Calculated properties

Zn₄SnSiO₈ (I4̄, No. 82), (110)-plane biaxial strain: -1.5%, cell clamped out of plane
functional: PBEsol
calculated minimum direct energy gap: 1.871 eV

LiInNCl (R3m, No. 160)
functional: PBE
remark: doubtful
direction-averaged hole mass m_h (harmonic mean): 0.531 m₀

Na₃CuO₂ (Ibam, No. 72), (001)-plane biaxial strain: -2.4%, cell clamped out of plane
functional: PBEsol
E_strained − E_unstrained: 8.456 meV atom⁻¹
average in-plane stress (tensile positive): -3.920 GPa

InAlN₂ (P3m1, No. 156)
functional: HSE03
calculated minimum direct energy gap: 1.966 eV
experiment: Al0.5In0.5N (alloy, wurtzite, P63mc): optical gap 2.56 eV (film, sputtered on sapphire, degenerate n-type 10^20-10^21 cm-3, Burstein-Moss shifted)

1T-SnSe₂, +2% isotropic strain within the (0001) plane
functional: PBE+D3(BJ)
calculated E_gap: 0.2 eV
experiment: unstrained SnSe2 (1T layered hexagonal (trigonal), P-3m1): band gap 1.0 eV (optical absorption)

wurtzite GaP (P63mc), +1.8% shear strain between [0001] and [11-20]
functional: PBEsol
E_strained − E_unstrained: 0.864 meV atom⁻¹
shearing stress (τ): 0.767 GPa

ZrTi₃O₈ (Cm, No. 8), P = 10 GPa
functional: PBEsol
remark: doubtful
conduction-band effective mass: 2.00 m₀

Hf₃Co₃Ge₂Si (P6̄, No. 174)
functional: PBEsol
density of states N(E) averaged over approximately E_F ± 0.2 eV: 0.663 states/eV per atom
spin polarization near E_F: 0.59 %
maximum local spin moment: 0.094 μB

Mo2S3Te (Imm2), +1.5% biaxial strain in the (010) plane
functional: PBE+D3(BJ)
calculated minimum direct energy gap: 0.502 eV

ZrMo₃Si₂Ge₂ (Pmm2, No. 25), P = 12 GPa
functional: PBE
average volume per atom: 15 A^3/atom

In4S5Se (C2), -0.5% uniaxial strain along [100]
functional: PET-OMAD-S (machine-learned potential)
lowest ω_opt(Γ) (< 0 if imaginary): 55.82 1/cm

MgBe₂As₂ (P3̄m1, No. 164), same cell size and shape as MgBe₂P₂
functional: LDA
shear modulus (VRH average): 61.71 GPa
Young's modulus E in the Hill approximation: 159.5 GPa
single-crystal elastic constant C11: 241.5 GPa
single-crystal elastic constant C12: 82.76 GPa
single-crystal elastic constant C13: 67.52 GPa
single-crystal elastic constant C33: 232.7 GPa

olivine-type MgAl₂S₄, +2.25% isotropic strain within the (010) plane
functional: PBEsol
E_strained − E_unstrained: 8.316 meV atom⁻¹
average in-plane stress (tensile positive): 3.094 GPa

Ba₂ZrTiO₆ (Pmm2, No. 25), P = 6 GPa
functional: PET-OMat-S+D3(BJ) (machine-learned potential)
average volume per atom: 14 A^3/atom

V₂H (C222, No. 21)
functional: PBE
density of states N(E) averaged over approximately E_F ± 0.2 eV: 0.692 states/eV per atom
⟨v_F⟩: 3.300 10⁵ m/s

CsRbGe₂Cl₆ (Pm, No. 6)
functional: PBEsol
density: 3.021 g/cc
nearest-neighbor distance averaged over all atoms: 2.543 angstrom
lattice parameter a: 5.853 angstrom
unit-cell parameter b: 7.034 angstrom
c: 8.025 angstrom
lattice angle β of the conventional cell: 106.5 degrees

tetragonal PbTiO₃ (P4mm, No. 99)
functional: rev-vdW-DF2
single-crystal elastic constant C44: 58.13 GPa
VRH Poisson's ratio: 0.253
speed of sound (longitudinal, polycrystalline): 4.283 km/s
transverse acoustic velocity v_T in polycrystalline form: 2.465 km/s
Debye temperature Θ_D from the average sound velocity: 348.3 K
experiment: C44 69 GPa (tetragonal), Poisson's ratio 0.2 (perovskite, ceramic, approximate), Debye temperature 337 K (polycrystal, calorimetric, specific heat)

HfZr3O8 (I-42m)
functional: PBEsol
remark: doubtful
direction-averaged hole mass m_h (harmonic mean): 1.516 m₀

CuBiSe₂ (Pmmn, No. 59), +2.4% isotropic strain within the (010) plane
functional: vdW-DF-cx
density of states N(E) averaged over approximately E_F ± 0.2 eV: 0.270 states/eV per atom

BiFeO₃ (R3m, No. 160), P = 8 GPa
functional: PBEsol
average volume per atom: 11 A^3/atom
experiment: BiFeO3 (R3c) at ambient pressure: volume 12.36 Å³/atom (296 K, diffraction)

AlSi₂O₆ (C222, No. 21), -3% isotropic strain within the (001) plane
functional: PBEsol
lattice parameter a: 4.944 angstrom
unit-cell parameter b: 8.918 angstrom
c: 6.033 angstrom
density: 2.237 g/cc
nearest-neighbor distance averaged over all atoms: 1.622 angstrom
minimum distance from O to its nearest neighbors: 1.605 angstrom

Ba₂CuS₃ (P6̄, No. 174), same cell size and shape as Ba₂CuSe₃
functional: PBE+D3(BJ)
net spin moment: 0.2 μB per atom

Ni₂SiGe (Pmc2₁, No. 26)
functional: PBE
heat of formation: -0.4 eV per atom

WMoS2Te2 (P-6m2)
functional: LDA
average volume per atom: 20 A^3/atom

rutile CuF₂ (P4₂/mnm, No. 136)
functional: r²SCAN+D3(BJ)-ATM
density of states N(E) averaged over approximately E_F ± 0.2 eV: 0.427 states/eV per atom
spin polarization near E_F: -100 %
maximum local spin moment: 0.771 μB
experiment: CuF2 (P21/c): ordered moment 0.75 μB (for Cu, at 1.9 K, by neutron diffraction, on a powder)

Co₆PtNi (P4/mmm, No. 123)
functional: PW91
remark: doubtful: it includes the strain energy of another functional's geometry
heat of formation: 0.0 eV per atom

SiSn (Pmma, No. 51), -1.5% isotropic strain within the (001) plane
functional: PET-MAD-S 1.6 (machine-learned potential)
average volume per atom: 27 A^3/atom

YFe₂ (Fd3̄m, No. 227)
functional: PBE
density of states N(E) averaged over approximately E_F ± 0.2 eV: 0.956 states/eV per atom
spin polarization near E_F: 1.06 %
maximum local spin moment: 1.788 μB
experiment: ordered moment 1.77 μB (MgCu2 type, for Fe)

B₂AsSb (P4̄m2, No. 115)
functional: PBE+D4
remark: without LO-TO splitting
maximum zone-center phonon frequency (no LO-TO splitting): 676 1/cm

CoNbS₄, 2D sheet, uniaxially strained by +1.5% along a shortest lattice vector
functional: PBE
ionization potential: 5.3 eV

FeCo₂Ni (P3m1, No. 156)
functional: MACE-MPA-0 (machine-learned potential)
single-crystal elastic constant C44: 50.78 GPa
VRH Poisson's ratio: 0.331
speed of sound (longitudinal, polycrystalline): 5.553 km/s
transverse acoustic velocity v_T in polycrystalline form: 2.791 km/s
Debye temperature Θ_D from the average sound velocity: 415.6 K

CrVO₃ (R3c, No. 161)
functional: LAK
net spin moment: 1.0 μB per atom